formula  symmetry  theory  result  measured
Ruddlesden–Popper Sr3Ti2O7  I4/mmm  r2SCANh  theoretical direct band gap 3.49 eV; theoretical E_g^SOC 3.21 eV; D_calc 5.08 g/cc; decomposition energy ΔE_d (compound minus competing phases) -2 meV/atom  band gap = 3.14 eV (powder, UV-visible diffuse reflectance)
orthorhombic ScSbS3  Pnma  r2SCAN+rVV10  incompressibility 39 GPa  -
orthorhombic Na2PdSe2  Cmc21  r2SCAN meta-GGA  min. optical phonon freq. (Γ point) 26 cm-1; ω_max(Γ) without LO-TO splitting 237 cm-1  -
tetragonal ordered Mg0.4Zn0.6Se0.2S0.8  I-4m2  r2SCAN meta-GGA  shear modulus of elasticity 27 GPa; modulus of elasticity 71 GPa  -